First-principles data

Task: estimate the DFT-LDA result for PtCu2Al (P4/mmm).
Answer: average volume per atom 12.5 Å³ per atom

Q: What does HISS give for Ir3RhPt2 (P3m1)?
A: The average volume per atom is 14.3 Å³ per atom.

Q: What does PET-OMat-S (machine-learned potential) give for Co3Ge2S2 (R-3m)?
A: The average volume per atom is 13.9 Å³ per atom.

Q: What does r²SCAN give for NbMnNi2 (I4/mmm) (parallel spin configuration) (remark: doubtful)?
A: The average volume per atom is 12.7 Å³ per atom.

Q: What does DFT-LDA give for lithium superoxide (Pnnm)?
A: The average volume per atom is 7.9 Å³ per atom.
Experiment gives it a volume of 9.61 Å³/atom (diffraction).

Q: What does MS2 give for fcc iridium (Fm-3m) (ε_biax = -3% in the (110) plane)?
A: The average volume per atom is 13.4 Å³ per atom.
In experiments on unstrained Ir (Fm-3m), the volume is 14.15 Å³/atom (diffraction).

Q: What does WC give for Ta6Mo (I4/mmm) (at 1.5 GPa)?
A: The average volume per atom is 17.2 Å³ per atom.

Task: estimate the GGA-PBEsol result for Rh2AuGe (Fm-3m).
Answer: average volume per atom 14.8 Å³ per atom

Q: What does r²SCAN give for Mg3Y3PtCu2 (P-62m) (at 2 GPa)?
A: The average volume per atom is 20.8 Å³ per atom.

Q: What does r²SCAN give for NbCo2NiSi5 (P3m1) (+1% [1-100] uniaxial strain)?
A: The average volume per atom is 13.5 Å³ per atom.

Q: What does GGA-PBEsol give for CrCo2 (Cm)?
A: The average volume per atom is 10.3 Å³ per atom.

Q: What does MACE-MPA-0 (machine-learned potential) give for Ti6Fe5Al (Immm)?
A: The average volume per atom is 13.4 Å³ per atom.

Q: What does GGA-PBEsol give for Cu4NiCd (P4/mmm)?
A: The average volume per atom is 12.5 Å³ per atom.

Task: estimate the MACE-MPA-0+D3(BJ) (machine-learned potential) result for TeSeO4 (Pmmn).
Answer: average volume per atom 15.8 Å³ per atom
As measured, TeSeO4 (P1) has a volume of 15.14 Å³/atom (diffraction).

Q: What does HSE give for Ta4Pd (I4/m) (at 2.5 GPa)?
A: The average volume per atom is 17.3 Å³ per atom.

Task: estimate the MACE-MPA-0 (machine-learned potential) result for FeBi2PbO6 (R3).
Answer: average volume per atom 15.0 Å³ per atom

Q: What does DFT-LDA give for Ba2SrS3 (P-3m1)?
A: The average volume per atom is 29.3 Å³ per atom.

Q: What does PET-MAD-S 1.6 (machine-learned potential) give for nickel monosilicide (Pmmn)?
A: The average volume per atom is 11.3 Å³ per atom.
In the lab, NiSi (Pnma) shows a volume of 12.09 Å³/atom (diffraction).

Task: estimate the HSE result for Nb2AuAl (I4/mmm).
Answer: average volume per atom 16.6 Å³ per atom

Q: What does r²SCAN give for nickel disilicide (Fm-3m) (ε_biax = +0.75% in the (001) plane)?
A: The average volume per atom is 13.0 Å³ per atom.
As measured, unstrained NiSi2 (Fm-3m) has a volume of 13.17 Å³/atom (diffraction).

Task: estimate the GGA-PBEsol result for IrAgPtNiAl4 (Pmmm).
Answer: average volume per atom 13.9 Å³ per atom

Task: estimate the r²SCAN result for BaSnCuSe3 (P21/m) (ε_biax = -1% in the (010) plane).
Answer: average volume per atom 26.8 Å³ per atom

Q: What does AM05 give for PbAg2SnS4 (I222) (remark: doubtful: it relaxed to a cell whose proportions differ from the given one's by over 8%)?
A: The average volume per atom is 23.4 Å³ per atom.

Q: What does OFR2 give for Au2Sn (Fm-3m)?
A: The average volume per atom is 21.8 Å³ per atom.

Q: What does GGA-PBEsol give for vysotskite (PdS) (P42/m)?
A: The average volume per atom is 16.9 Å³ per atom.
Experiment gives it a volume of 17.07 Å³/atom (diffraction).

Q: What does EAM (force field) give for PdAu4 (Immm)?
A: The average volume per atom is 16.5 Å³ per atom.

Task: estimate the r²SCAN result for LaTa2Ge2 (I4/mmm) (ε_biax = -1.5% in the (100) plane).
Answer: average volume per atom 20.5 Å³ per atom

Task: estimate the PET-MAD-S 1.6+D3(BJ) (machine-learned potential) result for C2H12In2N2 (P21/c).
Answer: average volume per atom 11.5 Å³ per atom

Q: What does DFT-LDA give for Al (Pa-3)?
A: The average volume per atom is 16.4 Å³ per atom.
As measured, Al (Fm-3m) has a volume of 16.60 Å³/atom (diffraction).

Task: estimate the r2SCAN0 result for SrLiAs (P63/mmc).
Answer: average volume per atom 23.6 Å³ per atom
Experiment gives SrLiAs (Pnma) a volume of 23.13 Å³/atom (295 K, diffraction).

Q: What does GGA-PBEsol give for Rb2I3BrF2 (Pmm2)?
A: The average volume per atom is 33.2 Å³ per atom.

Task: estimate the r²SCAN result for IrPd2 (I4/mmm) (at 8 GPa).
Answer: average volume per atom 14.3 Å³ per atom